Calculated properties

Crystal & Space group & System & Functional & Remark & Result & expt. \\
\hline
half-Heusler TiPtGe & F4̄3m, no. 216 & Lu(Pt) defect, 1 in 8 & WC & - & net magnetic moment of the simulation cell (spin only) 3 μB; maximum local spin moment 0.923 μB & - \\
Y₂Fe₃Al & P6₃/mmc, no. 194 & - & r2SCAN+rVV10 & - & calculated E_gap 0.00 eV & - \\
Ta2W4CN5 & P3m1 & neutral C vacancy, 48-atom cell & DFT (r2SCAN) & - & avg. 1NN radial relaxation around the defect (+ outward, − inward) -0.014 angstrom; maximum atomic displacement in the host lattice 0.059 angstrom & - \\
Cd₇HgS₆Te₂ & P3m1, no. 156 & As(S) defect (site 1 of 6), 1 in 18 & DFT (r2SCAN) & - & substitution energy E_sub 2.20 eV & - \\
Mn2Al5 & R-3m & Cr substituting for Mn, 1 in 8 & BLYP & - & near-Fermi-level density of states (DOS, window half-width ≈ 0.4 eV) 0.508 states/eV per atom & - \\
Rb6AlSb3 & P21/m & neutral Rb interstitial, 40-atom cell, from the pure elements & DFT-LDA & doubtful: it includes the strain energy of another functional's geometry & formation enthalpy 0.73 eV & - \\
Ag4Zn & C2/m & (001) surface, 9.0 Å film & DFT (r2SCAN) & - & surface energy 1.13 J/m2 & - \\
YSc2AlInN5 & C2/m & - & DFT-LDA & doubtful & electron effective mass m* 0.40 m_e & - \\
ordered Cd₀.₅Hg₀.₅Te & P3m1, no. 156 & Cu(Cd) defect (site 3 of 3), 1 in 9 & r2SCAN+D3(BJ)+SOC & doubtful: it includes the strain energy of another functional's geometry & substitution energy E_sub 1.16 eV & - \\
GeTe & P2₁, no. 4 & - & r2SCAN+D3(BJ) & - & V/N 30.9 Å³ per atom & GeTe (Fm-3m): volume = 27.27 Å³/atom (diffraction) \\
MgVI₄ & - & neutral I(V) defect in a sheet, 36-atom cell & HSEsol & - & electron affinity χ 5.14 eV & - \\
CoNi₂Al₂ & I4/mmm, no. 139 & - & DFT (PBEsol) & without LO-TO splitting & ω_max(Γ) 372 1/cm & - \\
Mg₂Zn₃STe₄ (112̄0) surface & R3m, no. 160 & 8.6 Å film & DFT (PBEsol) & - & electron affinity χ 3.39 eV & - \\
LaRhNiSnAs & P4/nmm, no. 129 & - & DFT (r2SCAN) & - & unit cell dimension a 4.323 angstrom; c-axis lattice parameter 10.35 angstrom; density 8.488 g/cm^3; mean distance to the closest neighbouring atom 2.636 angstrom; separation of the closest pair of atoms 2.450 angstrom & - \\
Bi₃Sb₉Se₁₀Cl₂Te₆ & P1, no. 1 & middle pair & HSE06+D3(BJ) & doubtful: it includes the strain energy of another functional's geometry & pair interaction energy E_int (negative values indicate attraction) -0.091 eV & - \\
MnGa₃ & P4₂/mnm, no. 136 & - & DFT (r2SCAN) & - & bulk elastic modulus 108 GPa & - \\
Ruddlesden–Popper Ca₃Mn₂O₇ & Cmc2₁, no. 36 & Cl(O) defect (site 3 of 4), 1 in 28 & HLE16 & not the ground state & net magnetic moment of the simulation cell (spin only) 25 μB; maximum local spin moment 3.602 μB & - \\
Sr2Pd4ZnP3 & C222 & - & OFR2 & - & near-Fermi-level density of states (DOS, window half-width ≈ 0.4 eV) 0.483 states/eV per atom & - \\
Ta₃TiRu₄ & Im3̄m, no. 229 & - & SevenNet-0 (machine-learned potential) & doubtful: the cell and its end members may not have kept one structure & energy of mixing ΔE_mix (reference states: TiRu and TaRu, both in space group Pm3̄m) -1.717 meV atom⁻¹ & - \\
MnCu₂In & Fm3̄m, no. 225 & Re(Mn) defect, 1 in 8 & DFT (r2SCAN) & - & near-Fermi-level density of states (DOS, window half-width ≈ 0.4 eV) 0.308 states/eV per atom; electron spin polarization in an energy window around EF -22.13 %; maximum local spin moment 4.113 μB & - \\
La3BiSe2 & P-3m1 & S substituting for Se, 1 in 8 & rVV10 & - & near-Fermi-level density of states (DOS, window half-width ≈ 0.4 eV) 0.537 states/eV per atom & - \\
KIrS₂ (112̄0) surface & R3m, no. 160 & 9.2 Å film & hybrid DFT (HSE06) & - & calculated E_gap 1.21 eV & - \\
TiMo₃Se₇Te & P1, no. 1 & - & r2SCAN+rVV10 & - & near-Fermi-level density of states (DOS, window half-width ≈ 0.4 eV) 0.373 states/eV per atom & - \\
WPd₄ & R3̄m, no. 166 & - & N12 & - & near-Fermi-level density of states (DOS, window half-width ≈ 0.4 eV) 1.152 states/eV per atom & - \\
RaThN2 & P63/mmc & neutral N vacancy, 32-atom cell, from the pure elements & r2SCAN+D3(BJ)-ATM & - & formation enthalpy 3.04 eV & - \\
PdAgZn₂ (110) surface & Fm3̄m, no. 225 & 8.7 Å film & MACE-MPA-0 (machine-learned potential) & - & surface energy 0.92 J/m2 & - \\
CrAsS₄ & C2/m, no. 12 & - & hybrid DFT (HSE06) & - & maximum local spin moment 3.001 μB & - \\
Pd10ZnCuBi2 & I4/mmm & - & DFT (r2SCAN) & - & near-Fermi-level density of states (DOS, window half-width ≈ 0.4 eV) 0.628 states/eV per atom; energy of mixing ΔE_mix (reference states: Pd₅ZnBi and Pd₅CuBi, both in space group P4/mmm) 3.220 meV atom⁻¹ & - \\
BaCu₂Ga₅ (010) surface & Immm, no. 71 & 7.1 Å film & r2SCAN+SOC & doubtful: it includes the strain energy of another functional's geometry & surface energy 0.96 J/m2 & - \\
SnGe₄SiN₈ & F4̄3m, no. 216 & neutral V(N) defect (next to 3 Ge and 1 Sn), 28-atom cell, from the pure elements & DFT (PBEsol) & - & formation enthalpy 1.65 eV & - \\
K₂LiSb & Cmcm, no. 63 & neutral V(K) defect, 32-atom cell & r2SCAN+rVV10 & doubtful: the moment doesn't fit the electron count, so bands are partly filled on this k-mesh & net magnetic moment of the simulation cell (spin only) 0.755 μB; maximum local spin moment 0.143 μB & - \\
MgPtPdAg & Pmmm, no. 47 & neutral Mg(Pd) defect, 32-atom cell & DFT (r2SCAN) & - & avg. 1NN radial relaxation around the defect (+ outward, − inward) 0.023 angstrom; maximum atomic displacement in the host lattice 0.148 angstrom & - \\